Computed values

Compound & Space group & System & Theory & Remark & Result & measured \\
\hline
Ga₂Ni₃IrRe₂ & P4̄m2, tetragonal & - & BEEF-vdW & - & ΔEf 0.03 eV/atom & - \\
LaFe4Al8 & I4/mmm & -2.25% biaxial strain in the (001) plane & AM05 & - & density of electronic states g(E) within roughly 0.4 eV on either side of the Fermi level 0.635 states/eV per atom; spin polarization near the Fermi level -30.76 %; largest on-site spin moment 1.432 Bohr magnetons & - \\
MgNaAsO₄ & I4̄, tetragonal & - & PBEsol & - & static dielectric constant κ 5.1 & - \\
Al₂Cr₃MoC₂ & P3m1, trigonal & under biaxial strain of +1% in the (101̄0) plane & HSE06 & - & computed bandgap energy 0.00 eV & - \\
LaIrSbO6 & P-31c & - & PBEsol & - & density of electronic states g(E) within roughly 0.4 eV on either side of the Fermi level 0.487 states/eV per atom; spin polarization near the Fermi level -39.57 %; largest on-site spin moment 0.621 Bohr magnetons & - \\
GeBi6Te10 & R-3m & - & PET-MAD-S 1.6+D3(BJ) (machine-learned potential) & - & lowest Γ-point phonon frequency excluding acoustic modes (imaginary reported as negative) 12.43 cm-1 & - \\
Cd₃Cr & Pm3̄m, cubic & - & WC & not the ground state & Debye temperature from elastic wave velocities 218.1 K & - \\
molybdenum triboride & R3̄m, rhombohedral & - & rMS-RPBEl & - & computed bandgap energy 0.00 eV & - \\
Pd₂Ni₃Co & P3m1, trigonal & - & MACE-MPA-0 (machine-learned potential) & - & modulus of rigidity (Hill average) 72.71 GPa; polycrystalline Young's modulus (Hill) 192.8 GPa; elastic stiffness coefficient c11 311.8 GPa; elastic stiffness coefficient c12 142.6 GPa; elastic stiffness coefficient c13 112.6 GPa; elastic stiffness coefficient c33 304.7 GPa & - \\
GdMnSi & P4/nmm & +1% biaxial strain in the (100) plane & PBEsol & - & density of electronic states g(E) within roughly 0.2 eV on either side of the Fermi level 0.649 states/eV per atom; spin polarization near the Fermi level -1.26 %; largest on-site spin moment 6.905 Bohr magnetons; E_strained − E_unstrained 1.232 meV atom⁻¹; average in-plane normal stress (+ tensile, − compressive) 1.192 GPa & - \\
ZrHf₅Se₃ & R3, rhombohedral & - & LDA & - & density of electronic states g(E) within roughly 0.2 eV on either side of the Fermi level 0.320 states/eV per atom & - \\
Ga₃Co₄Fe & R3̄m, rhombohedral & under biaxial strain of -2% in the (0001) plane & PBEsol & - & density of electronic states g(E) within roughly 0.2 eV on either side of the Fermi level 0.447 states/eV per atom; spin polarization near the Fermi level 46.74 %; largest on-site spin moment 2.679 Bohr magnetons; E_strained − E_unstrained 12.47 meV atom⁻¹; average in-plane normal stress (+ tensile, − compressive) -8.860 GPa & - \\
Ge3O4 & Pbam & +1.12% shear strain between [100] and [010] & r2SCAN & - & E_strained − E_unstrained 0.383 meV atom⁻¹; shear stress 0.615 GPa & - \\
Sc4Sb2PS & P4/mmm & - & PBEsol & - & computed bandgap energy 0.00 eV & - \\
C28H26Pb2 & P-1 & - & PBEsol+D3(BJ) & - & computed bandgap energy 0.90 eV & - \\
ordered Cd₂Sn₀.₅Si₀.₅O₄ & P2/m, monoclinic & - & GW (G0W0@r2SCAN) & - & computed Eg (direct) 2.046 eV & - \\
antimony pentachloride & P2₁/c, monoclinic & under an applied pressure of 1 GPa & rVV10 & - & harmonic average of the effective mass of holes over crystal directions 2.184 m_0 & - \\
ZnBeSeTe & Ima2, orthorhombic & - & HISS & doubtful: it includes the strain energy of another functional's geometry & energy relative to the Pmm2 ordering 2.756 meV atom⁻¹ & - \\
AgNi₃ & Pmm2, orthorhombic & - & PBEsol & - & bulk modulus K 183 GPa & - \\
Sn₂Cu & Fm3̄m, cubic & - & r2SCAN & - & modulus of rigidity (Hill average) 12.64 GPa; polycrystalline Young's modulus (Hill) 35.83 GPa; elastic stiffness coefficient c11 113.1 GPa; elastic stiffness coefficient c12 51.40 GPa; elastic stiffness coefficient c44 6.26 GPa; isotropic Poisson ratio (VRH) 0.417 & - \\
C₁₈H₈N₄O₂ & C2/m, monoclinic & under an applied pressure of 6 GPa & B1WC & - & computed Eg (direct) 2.408 eV & - \\
PtPdFe₄B₄ & P4/m, tetragonal & magnetic ordering: ferromagnetic & PBEsol & - & mean atomic volume 9.4 Å³ per atom & - \\
ordered Mg₀.₅Cd₀.₅S & Pmc2₁, orthorhombic & - & AM05 & - & mean atomic volume 24.2 Å³ per atom & - \\
VMgO₃ & Cmcm, orthorhombic & +2.4% biaxial strain parallel to (100), zero out-of-plane strain & mBJ & - & magnetic moment per atom 0.20 μB per atom & - \\
ScIn₂BN₄ & R3m, rhombohedral & - & r2SCAN & - & harmonic average of the effective mass of holes over crystal directions 0.564 m_0 & - \\
NpSbS & P4/nmm, tetragonal & - & PBEsol & - & elastic stiffness coefficient c13 25.50 GPa; elastic stiffness coefficient c33 162.7 GPa; elastic stiffness coefficient c44 51.53 GPa; largest on-site spin moment 3.409 Bohr magnetons; isotropic Poisson ratio (VRH) 0.228; polycrystalline longitudinal elastic wave velocity vl 4.021 km s⁻¹ & - \\
Ni₇Rh & Fm3̄m, cubic & - & r2SCAN & - & ΔEf 0.01 eV/atom & - \\
AlCoRuMo & Pmmm, orthorhombic & - & HSE06 & - & magnetic moment per atom 0.50 μB per atom & - \\
Sn₂SrSe₃ & Immm, orthorhombic & [010] axis strained uniaxially by +2.4% & r2SCAN & - & mean atomic volume 29.3 Å³ per atom & - \\
MoV₁₁ & Immm, orthorhombic & [010] axis strained uniaxially by +0.75% & r2SCAN & - & length of lattice vector a 4.207 Å; b-axis lattice constant 6.036 Å; unit-cell edge length c 12.73 Å; density 6.742 g/cm3; mean nearest-neighbor separation 2.563 Å; smallest first-neighbour distance of vanadium 2.539 Å & - \\
Ta₅CoNb₂ & Imm2, orthorhombic & - & r2SCAN & - & density 14.02 g/cm3; mean nearest-neighbor separation 2.726 Å; length of lattice vector a 3.266 Å; b-axis lattice constant 4.632 Å; unit-cell edge length c 18.00 Å; ⟨d⟩ from the Co site to its 8 NNs 2.745 Å & - \\
barium calcium tungstate & Fm3̄m, cubic & - & r2SCAN & - & mean atomic volume 14.9 Å³ per atom & Ba2CaWO6 (I4/m): volume = 14.76 Å³/atom (diffraction) \\